Calculated properties

Al4 Ge1 Hf1 O10 [Amm2] / GGA-PBEsol (remark: without LO-TO splitting) / top zone-centre optical mode 867 cm⁻¹
Cu2 Hg1 In2 S2 Se3 [Cm] / r²SCAN (remark: without LO-TO splitting) / top zone-centre optical mode 319 cm⁻¹
MnTe [F-43m] / r²SCAN (remark: not the ground state; without LO-TO splitting) / top zone-centre optical mode 178 cm⁻¹; vs expt.: MnTe (F-43m): highest zone-centre phonon = 190 cm⁻¹ (film, 17 K, Raman scattering)
half-Heusler ScPtSb, -3% (110) biaxial strain / GGA-PBEsol (remark: without LO-TO splitting) / top zone-centre optical mode 258 cm⁻¹
delta-AuSn / HSE (remark: doubtful: the k-mesh, or the interpolation on it, may be too coarse; without LO-TO splitting) / top zone-centre optical mode 154 cm⁻¹
Sr3VPO8 [R3m] / PET-OMAD-S (machine-learned potential) (remark: without LO-TO splitting) / top zone-centre optical mode 999 cm⁻¹
Mg2CdHgSe4 [Pm] / r²SCAN (remark: without LO-TO splitting) / top zone-centre optical mode 298 cm⁻¹
Ag1 Cu3 Lu1 Mg1 [R3m], at the lattice parameters of MgScCu₃Ag / PET-OMAD-S (machine-learned potential) (remark: without LO-TO splitting) / top zone-centre optical mode 297 cm⁻¹